DFT results

Crystal; Space group; System; Theory; Remark; Result; expt.
cubic perovskite KSnI3; -; -; r2SCAN meta-GGA; -; "ρ 3.778 g/cc; mean nearest-neighbour distance 3.349 Å; unit cell dimension a 6.186 Å; mean Sn-site bond distance (CN = 6) 3.093 Å"; -
Ga2BiI; P3m1; -; DFT-LDA; doubtful: it includes the strain energy of another functional's geometry; ΔHf -0.04 eV atom⁻¹; -
PbZnSe2; P-6m2; at 1 GPa; rev-vdW-DF2; -; mean atomic volume 29.8 Å^3/atom; -
Ti6MgAlC2; P4/mmm; -; DFT (PBEsol); -; DOS within ~0.2 eV of EF 0.574 states/eV per atom; -
RbYCdN2; P222; -; DFT (PBEsol); doubtful; hole effective mass (harmonic mean over directions) 2.612 m_0; -
Ge3Si3N8; Imm2; +1% biaxial strain in the (001) plane; DFT (PBE); -; "hole effective mass (harmonic mean over directions) 0.759 m_0; total energy per atom referenced to zero strain 2.479 meV per atom; average in-plane stress (tensile positive) 4.383 GPa"; -
MgCuNF; P3m1; -; SevenNet-0 (machine-learned potential); -; lowest optical-branch frequency at the BZ center (negative for an imaginary mode) -124.8 1/cm; -
IrCo2Ni; P3m1; +0.5% uniaxial strain parallel to [1-100]; DFT (PBE); -; mean atomic volume 12.2 Å^3/atom; -
KScHf2O6; Amm2; at 5 GPa; DFT (PBE); -; mean atomic volume 13.5 Å^3/atom; -
Tl12NFBr8; P4/m; +3% shear deformation between [001] and [100]; DFT (PBE); -; "mean nearest-neighbour distance 2.938 Å; minimum first-shell coordination distance d_min of Br 3.251 Å; first-shell Br bond distance (max.) 3.541 Å"; -
Hf2TiN3; C2/m; -; DFT (PBEsol); -; mean atomic volume 10.7 Å^3/atom; -
Ti9Nb; P-6m2; -; rev-vdW-DF2; doubtful: it includes the strain energy of another functional's geometry; ΔHf 0.03 eV atom⁻¹; -
Sc5Al3N8; P-6m2; P-6m2 order with 75% unlike pairs; DFT (PBEsol); -; calculated band gap 1.23 eV; -
MoZr2VN4; P4mm; -; DFT (PBE); -; calculated band gap 0.00 eV; -
HfTiSiGe; Pm; -3% (001) biaxial strain, out-of-plane dimension fixed; DFT (PBEsol); -; "mean nearest-neighbour distance 2.481 Å; minimum first-shell coordination distance d_min of Hf 2.550 Å; first-shell Hf bond distance (max.) 2.817 Å"; -
L21 TiFe2Sn; -; ε_biax = -2.4% in the (001) plane; vdW-DF-cx; -; "DOS within ~0.2 eV of EF 0.298 states/eV per atom; mean Fermi velocity ⟨vF⟩ 1.646 10⁵ m/s; total energy per atom referenced to zero strain 21.54 meV per atom; average in-plane stress (tensile positive) -10.19 GPa"; -
In6N5P; P3m1; ε_biax = +1.6% in the (0001) plane; DFT (PBEsol); -; mean atomic volume 17.2 Å^3/atom; -
PbZnSeTe; P3m1; -; PET-MAD-S 1.6 (machine-learned potential); -; "second-order elastic constant C11 50.94 GPa; second-order elastic constant C12 23.66 GPa; second-order elastic constant C13 21.04 GPa; second-order elastic constant C33 25.33 GPa; second-order elastic constant C44 -12.08 GPa"; -
AuSbS2; P4mm; -; PBE+D3(BJ); -; "ρ 7.400 g/cc; mean nearest-neighbour distance 2.517 Å; unit cell dimension a 4.896 Å; unit cell dimension c 3.584 Å; mean S-site bond distance (CN = 2) 2.456 Å"; -
Sn2AlTaO6; P4/mmm; -; DFT (PBEsol); -; hole effective mass (harmonic mean over directions) 0.336 m_0; -
NiAuSn8; C222; ε_biax = +3% in the (001) plane; DFT (PBEsol); -; mean atomic volume 24.4 Å^3/atom; -
Mn3TeO6; R-3; ε_biax = -1.5% in the (11-20) plane; r2SCAN meta-GGA; not the ground state; mean atomic volume 11.9 Å^3/atom; unstrained Mn3TeO6 (R-3): volume = 12.11 Å³/atom (293 K, diffraction)
Li3Fe3PdO8; R-3m; -; AM05+U; -; highest spin magnetic moment among all atomic sites 4.273 μ_B; -
CSi9; I-4; -; HSE06@PBE; -; calculated lowest direct band-gap energy E_dir 1.715 eV; -
AlYO3; P3m1; external pressure of 6 GPa; HSE06@PBE; -; calculated band gap 5.00 eV; -
Ga4Al2N5P; P3m1; ε_biax = +2.4% in the (0001) plane; PET-OMAD-S (machine-learned potential); -; mean atomic volume 12.6 Å^3/atom; -
Pb4SSe3; Imma; -; r²SCAN+rVV10; doubtful: it includes the strain energy of another functional's geometry; ΔHf -0.71 eV atom⁻¹; -
ZrMoPd6; Pmm2; -; LAK; -; calculated band gap 0.00 eV; -
NaSrLaWO6; F-43m; -; HSE06@PBE; -; calculated lowest direct band-gap energy E_dir 4.257 eV; -
W4S3Se4Te; P3m1; external pressure of 0.5 GPa; PET-OMat-S+D3(BJ) (machine-learned potential); -; mean atomic volume 19.4 Å^3/atom; -
SnSiO4; Cc; -; MACE-MPA-0 (machine-learned potential); -; mean atomic volume 18.5 Å^3/atom; -
TiTaC; Imma; +0.75% biaxial strain in the (001) plane; DFT (PBEsol); -; "unit cell dimension a 6.183 Å; unit cell dimension b 6.224 Å; unit cell dimension c 8.235 Å; ρ 10.10 g/cc; mean nearest-neighbour distance 2.108 Å; minimum first-shell coordination distance d_min of Ti 2.104 Å"; -